DFT-PBEsol predicts that InAlO3 (Pm-3m) has a calculated band gap of 0.00 eV.
HSE06@PBE gives GeSi2N4 (Cc) (+1% uniaxial strain along [010], other dimensions held) a calculated band gap of 4.56 eV.
HSE06@PBE predicts that GeBi$_4$Te$_7$ (P-3m1, No. 164) (under 1 GPa) has a calculated band gap of 0.59 eV. In experiments on GeBi4Te7 (P-3m1) at ambient pressure, the band gap is 0.21 eV (powder, temperature dependence of resistivity in the intrinsic region).
DFT-PBE gives NiRhRuCu (F-43m, No. 216) (same cell size and shape as CuRuCoNi) a calculated band gap of 0.00 eV.
DFT (LDA) predicts that ordered GeS$_{0.2}$Te$_{0.8}$ (Cm, No. 8) (-1.2% biaxial strain parallel to (001)) has a calculated band gap of 0.49 eV.
GFN1-xTB (tight binding) gives a two-dimensional crystal of TiSe$_2$ (under an in-plane biaxial strain of +2%) (remark: doubtful: so small a gap may close between the k-points) a calculated band gap of 0.04 eV.
B3LYP predicts that TiZr$_2$GeO$_8$ (Cm, No. 8) (under 10 GPa) has a calculated band gap of 5.24 eV.
HSE03 gives half-Heusler CoZrAs a calculated band gap of 1.65 eV.
r²SCAN+D3(BJ) gives GeC (P6$_3$/mmc, No. 194) a calculated band gap of 0.70 eV.
PBE+D3(BJ) predicts that SnPbAg$_2$Se$_4$ (I-4, No. 82) ([110]–[001] shear strain: +3.38%) has a calculated band gap of 0.54 eV.
PBE0@PBE predicts that In3GaSe4 (P3m1) (+0.5% uniaxial strain along [0001]) has a calculated band gap of 1.67 eV.
HSE06@PBE gives NbAlO$_4$ (P-4m2, No. 115) (under 2 GPa) a calculated band gap of 4.27 eV.